Computed values

Formula & Space group & Theory & Calculated E_g [eV] & lab value \\
\hline
Sr2CaP2 & #156 & LAK & 2.24 & - \\
Pb2VO2F5 & P-1 & DFT-PBE & 2.62 & - \\
Mg5CdPb3 & #156 & DFT-r2SCAN & 0.00 & - \\
BaCu2Se2 & #139 & DFT-HSE06 & 1.19 & BaCu2Se2 (Pnma): band gap 1.63 eV (diffuse reflectance) \\